- cotunnite-type CaH2 (space group No. 62): PET-OMAD-S (machine-learned potential) atomic volume 11 Å3/atom; vs observed: volume = 12.23 Å³/atom (293 K, diffraction)